Calculated properties

InScS3 (space group P63/mmc)
functional: PBEsol
computed band gap: 0.94 eV

Al<sub>2</sub>NbTi (space group Pmmm)
functional: PBE
computed band gap: 0.00 eV

Sc<sub>2</sub>O<sub>3</sub> (space group R-3c), with the lattice vectors of In<sub>2</sub>O<sub>3</sub>
functional: PBE
computed band gap: 3.75 eV
experimental value: unstrained Sc2O3 (Ia-3): optical gap = 5.65 eV (polycrystal, Tauc analysis of the UV absorption edge)

wurtzite GaN (space group P6<sub>3</sub>mc)
functional: PBEsol
computed band gap: 1.91 eV
experimental value: band gap = 3.4 eV (2H)

ZrHf<sub>3</sub>Se<sub>8</sub> (space group Amm2), -1.5% equibiaxial strain in (001), other strain components zero
functional: AM05
remark: doubtful: so small a gap may close between the k-points
computed band gap: 0.07 eV

ZrHfSrBaO<sub>6</sub> (space group P4/nmm)
functional: PBE
computed band gap: 3.41 eV

CdSe, freestanding sheet
functional: PBEsol
computed band gap: 0.39 eV

beta-Sn<sub>3</sub>N<sub>4</sub>, P63/m before relaxation
functional: HSEsol
computed band gap: 1.30 eV
experimental value: Sn3N4 (γ, spinel, Fd-3m): band gap = 1.6 eV (direct, approximate)

CrSiTe3, sheet, +2% biaxial strain in its plane
functional: HSE06
computed band gap: 1.24 eV

AlGaCO (space group P6<sub>3</sub>mc)
functional: HSE06
computed band gap: 1.83 eV

Ba2ZrTiO6 (space group P4mm), +2% uniaxial strain along [100], other dimensions held
functional: HSE03
computed band gap: 3.72 eV
experimental value: unstrained Ba2ZrTiO6 (alloy, Pm-3m): band gap = 3.3 eV (diffuse reflectance)

NbTaO<sub>5</sub> (space group Imma)
functional: HSEsol
computed band gap: 3.07 eV

Hf3Zr3N4O6 (space group Cm), +3% uniaxial strain along [010], other dimensions held
functional: PBE
computed band gap: 2.82 eV

TiSiO<sub>4</sub> (space group I4<sub>1</sub>md)
functional: r2SCAN
computed band gap: 2.07 eV

Pb<sub>4</sub>Sb<sub>2</sub>O (space group I4/mmm)
functional: LAK
computed band gap: 0.00 eV

SnZnLa<sub>2</sub>O<sub>6</sub> (space group R-3)
functional: r²SCAN0
computed band gap: 6.02 eV

Cd5HgZn2Se8 (space group P3m1), +2% uniaxial strain along [0001], other dimensions held
functional: PBE
remark: doubtful: the gap is so narrow that the bands may be crossed or inverted
computed band gap: 0.09 eV

WS<sub>2</sub> (space group P6<sub>3</sub>/mmc), ε<sub>biax</sub> = +2.4% in the (0001) plane
functional: HSE06
computed band gap: 1.29 eV
experimental value: unstrained WS2 (2H, P63/mmc): band gap = 1.3 eV (indirect)

GaTlSeTe (space group P3m1)
functional: PBE+D3
remark: doubtful: the gap is so narrow that the bands may be crossed or inverted
computed band gap: 0.05 eV

Al<sub>2</sub>Ga<sub>3</sub>InN<sub>6</sub> (space group Cm), ε<sub>biax</sub> = +1% in the (001) plane
functional: HSE06@PBE
computed band gap: 2.80 eV

B3PAs2 (space group Imm2), +1.6% biaxial strain in the (100) plane
functional: GFN1-xTB (tight binding)
computed band gap: 1.40 eV

Pd<sub>2</sub>Se<sub>3</sub>S (space group P2<sub>1</sub>), ε<sub>biax</sub> = -0.75% in the (001) plane
functional: optB88-vdW
computed band gap: 0.00 eV

AlYN<sub>2</sub> (space group C2/m)
functional: HSEsol
computed band gap: 2.87 eV

Al4AsPSb2 (space group Pm), at 4.5 GPa
functional: GW (G₀W₀@PBE)
computed band gap: 1.11 eV

HfZrSc<sub>2</sub>O<sub>7</sub> (space group Cmc2<sub>1</sub>)
functional: HSE06
computed band gap: 4.70 eV

TaPb<sub>2</sub>LaO<sub>6</sub> (space group R3), 59% unlike-species pairs, R3 ordering
functional: HSE06@PBE
computed band gap: 3.42 eV

Ga2In2AsSb3 (space group Pm)
functional: r2SCAN
computed band gap: 0.00 eV

beta-SiC
functional: PBE0@PBE
computed band gap: 2.89 eV
experimental value: band gap = 2.2 eV (3C, bulk)

Al<sub>2</sub>GaInN<sub>4</sub> (space group P3m1), +2% [0001] uniaxial strain
functional: PBE
computed band gap: 0.97 eV

WRb<sub>2</sub>F<sub>4</sub>Cl<sub>2</sub> (space group P4/mmm)
functional: PBEsol
computed band gap: 0.00 eV

hexagonal GaTe (space group P6<sub>3</sub>/mmc)
functional: LDA
computed band gap: 0.00 eV
experimental value: GaTe (P63/mmc): smallest direct gap = 1.45 eV (film, optical transmission)

Al3P2As (space group Imm2), -2.25% uniaxial strain along [001], other dimensions held
functional: GW (G₀W₀@PBE)
computed band gap: 2.05 eV